Simulation summary

formula	space group	case	theory	remark	result	measured
Cu2GeTeSe2	Imm2, #44	V_Cu (q = 0) defect	r2SCAN	-	change of the net moment by a vacancy 0.00 μB	-
alpha-bismuth niobate	-	-	DD-RSH-CAM with spin-orbit coupling	-	calculated band gap 4.81 eV	band gap 3.08 eV (powder, diffuse reflectance)
RbWOBr4	C2	-	r²SCAN+rVV10	-	net magnetic moment 0.00 μB per atom	-
Pd5B2	C2/c	-	r2SCAN	-	formation energy -0.26 eV per atom	formation enthalpy -179.3 kJ/mol (Mn5C2 type)
Mg2GaSbO6	R3, #146	-	r2SCAN	-	bulk modulus 184 GPa	-
Ni2VGa	I4/mmm	-	r2SCAN	the magnetic order is undecided	largest atomic moment 1.07 μB; magnetisation 0.00 T; size of the spin polarisation at Fermi level 0.00 %; lead of parallel spins over the best other order -2.7 meV per magnetic atom	-
BiPt2O4	I41/a, #88	-	r2SCAN	-	bulk modulus 166 GPa	-
Co2AuTe4	C2/m, #12	-	r²SCAN+rVV10	-	volume 22.2 Å³ per atom	-
1T-CrTe2	P-3m1	-	r²SCAN+U+rVV10	-	density 6.46 g/cm³; energy above competing phases 37 meV/atom; states at Fermi level 0.46 per eV per atom	-
LiAgInF5	C2/c, #15	-	HSE06	-	calculated band gap 4.03 eV	-
AlGeP	P3m1, #156	-	r²SCAN+rVV10	-	volume 21.2 Å³ per atom	-
CaLaMgTaO6	Pc, #7	(11-3) surface	r2SCAN	-	surface energy 1.41 J/m²	-